Na2Ag2CuCl6 (space group C2/m, #12)
functional: HSE06
calculated least direct gap: 1.73 eV

LiCeOSe (space group P4/nmm, #129)
functional: HSE06
calculated least direct gap: 2.94 eV

Mn3Cr3Nb2O16 (space group P1, #1)
functional: HSE06
calculated least direct gap: 1.98 eV

KMgVCl6 (space group C2/c, #15)
functional: HSE06
calculated least direct gap: 3.01 eV

BaAgMgF6 (space group C2/m, #12)
functional: r2SCAN
calculated least direct gap: 1.34 eV

K6Cl5F (space group C2/m, #12)
functional: HSE06
calculated least direct gap: 6.56 eV
calculated band gap with spin-orbit coupling: 6.53 eV

Ga2Al2Sb2O9 (space group Pbam, #55)
functional: HSE06
calculated least direct gap: 4.11 eV
calculated band gap with spin-orbit coupling: 3.96 eV
calculated least direct gap with spin-orbit coupling: 4.10 eV

C12H13NO4S (space group P-1, #2)
functional: HSE06
calculated least direct gap: 4.39 eV
calculated band gap with spin-orbit coupling: 4.27 eV

BaZnS2 (space group Pnma, #62)
functional: r2SCAN+rVV10
calculated least direct gap: 2.57 eV

Ba2OIF (space group Cmme, #67)
functional: HSE06
calculated least direct gap: 4.73 eV
calculated band gap with spin-orbit coupling: 4.66 eV
calculated least direct gap with spin-orbit coupling: 4.66 eV

C5H11Cl2NO2PtS (space group P1, #1)
functional: r2SCAN+rVV10
calculated least direct gap: 3.35 eV
calculated band gap with spin-orbit coupling: 3.12 eV

Rb2NaInO3 (space group Cmme)
functional: HSE06
calculated least direct gap: 3.25 eV
calculated band gap with spin-orbit coupling: 3.25 eV

NaHfO(PO4) (space group C2/c, #15)
functional: HSE06
calculated least direct gap: 6.41 eV
calculated band gap with spin-orbit coupling: 6.37 eV
calculated least direct gap with spin-orbit coupling: 6.39 eV

SnSe (space group Cmcm, #63)
functional: HSE06
calculated least direct gap: 1.32 eV
calculated band gap with spin-orbit coupling: 0.76 eV
calculated least direct gap with spin-orbit coupling: 1.28 eV
experiment: SnSe (orthorhombic layered (GeS type), Pnma): band gap 0.8 eV (single crystal, 300 K, optical reflectance); SnSe (orthorhombic layered Pmcn, Pnma): smallest direct gap 1.05 eV (300 K, polarised white-light reflection/transmission)

CsYMnS3 (space group Cmcm, #63)
functional: r2SCAN+rVV10
calculated least direct gap: 2.11 eV

Cu3AuS2 (space group P1, #1)
functional: HSE06
calculated least direct gap: 1.75 eV
calculated band gap with spin-orbit coupling: 1.12 eV
calculated least direct gap with spin-orbit coupling: 1.67 eV

KIrCl6 (space group C2/c, #15)
functional: HSE06
calculated least direct gap: 1.21 eV

C16H14N2O (space group P-1)
functional: r2SCAN+rVV10
calculated least direct gap: 3.14 eV

Na3OsN3 (space group Cmcm, #63)
functional: HSE06
calculated least direct gap: 3.31 eV
calculated band gap with spin-orbit coupling: 3.27 eV
calculated least direct gap with spin-orbit coupling: 3.31 eV

UPuCl6 (space group R-3, #148)
functional: HSE06
calculated least direct gap: 1.70 eV

Ge7Si9 (space group Pm, #6)
functional: HSE06
calculated least direct gap: 1.15 eV
calculated band gap with spin-orbit coupling: 0.94 eV

Sb4As2Se3 (space group C2/m, #12)
functional: HSE06
calculated least direct gap: 0.10 eV
calculated band gap with spin-orbit coupling: 0.00 eV

KCaPuBr6 (space group P-31c, #163)
functional: r2SCAN+rVV10
calculated least direct gap: 1.11 eV
calculated band gap with spin-orbit coupling: 0.96 eV

BaCaMo2O8 (space group I-4m2)
functional: HSE06
calculated least direct gap: 5.39 eV
calculated band gap with spin-orbit coupling: 5.31 eV